Formula	Space group	Theory	Result	lab value
tetragonal As<sub>2</sub>FeO<sub>8</sub>Sc	I-4m2	r2SCAN+U	electric field gradient V<sub>zz</sub> at Fe 2.01 ×10²¹ V/m²; Fe quadrupolar asymmetry parameter η<sub>Q</sub> 0.01; electric field gradient V<sub>zz</sub> at Sc 2.83 ×10²¹ V/m²; Sc quadrupolar asymmetry parameter η<sub>Q</sub> 0.00; absolute value of eQV_zz/h at the scandium nucleus 15.0 MHz; highest Sc NQR frequency 3.22 MHz	-
Y3Pd4As4	Immm	r2SCAN	volume 18.8 Å³ per atom	-
tetragonal Ba<sub>2</sub>CrO<sub>6</sub>W	I4/mmm	r2SCAN+U	bulk modulus 127 GPa	-
Ba8RhPd2Ag	P2/m	r2SCAN	DOS at the Fermi level 0.33 per eV per atom	-
N2O4	P-1	HSE06	calculated E<sub>g</sub> (direct) 4.01 eV; calculated band gap including spin-orbit coupling 4.01 eV	-
tetragonal Mg<sub>2</sub>SnTi	P4/mmm	r2SCAN	shear modulus μ 52.1 GPa; Young's modulus 124 GPa; Poisson's ratio σ 0.19; density 4.45 g/cm^3; hydrostatic bulk modulus 67.2 GPa; Ranganathan–Ostoja-Starzewski anisotropy index 0.31	-
BaCuB2O5	C2	r2SCAN	bulk modulus 62 GPa	-
monoclinic Cs<sub>2</sub>MoO<sub>2</sub>S<sub>2</sub>	P2<sub>1</sub>/c	r2SCAN+rVV10	energy separation ΔE to the next valence band 0.00 eV	-
orthorhombic AgIn<sub>3</sub>Mg<sub>2</sub>	Pmm2	r2SCAN	plasma frequency ω<sub>p</sub> 7.85 eV; r.m.s. Fermi speed 12.0 ×10⁵ m/s; ρ<sub>0λ</sub> product 10.1 ×10⁻¹⁶ Ω m²; smallest intraband plasma frequency 7.08 eV; plasma frequency along the direction where it is highest 8.69 eV; electrical resistivity times electron mean free path (ρ·λ) for transport along the best axis 8.50 ×10⁻¹⁶ Ω m²	-
triclinic C<sub>13</sub>H<sub>9</sub>NO<sub>4</sub>	P-1	r2SCAN+rVV10	slope of E<sub>g</sub> versus pressure -114 meV/GPa; calculated change in band gap per unit volumetric strain 1.64 eV; calculated change in the smallest direct energy gap per unit volumetric strain 1.38 eV; hydrostatic bulk modulus 14.4 GPa	-
monoclinic Ba<sub>2</sub>CuF<sub>7</sub>	C2/c	r2SCAN	electric field gradient V<sub>zz</sub> at Ba -11.2 ×10²¹ V/m²; Ba quadrupolar asymmetry parameter η<sub>Q</sub> 0.92; absolute value of eQV_zz/h at the barium nucleus 64.2 MHz; highest Ba NQR frequency 36.4 MHz; electric field gradient V<sub>zz</sub> at Cu -29.3 ×10²¹ V/m²; Cu quadrupolar asymmetry parameter η<sub>Q</sub> 0.17	-
Mg2ZrPt3	P-3m1	r2SCAN	density 11.9 g/cm^3	-
cubic BiInSn<sub>2</sub>	Fm-3m	HSE06	calculated band gap 0.00 eV	-
Sc2RhAg	P4/mmm	r2SCAN	hyperbolic bandwidth 0.00 eV; interband ε<sub>2</sub> averaged over 800–2500 nm 19	-
tetragonal As<sub>4</sub>CrPd<sub>3</sub>Sr<sub>2</sub>	P-4m2	r2SCAN	volume 20.1 Å³ per atom	-
monoclinic indium monoselenide	C2/m	r2SCAN+rVV10	shear modulus μ 10.1 GPa; Young's modulus 26.7 GPa; Poisson's ratio σ 0.33; density 5.41 g/cm^3; hydrostatic bulk modulus 21.9 GPa; Ranganathan–Ostoja-Starzewski anisotropy index 14	bulk modulus = 44 GPa (equation-of-state fit); InSe (phase not stated): density = 5.55 g/cm³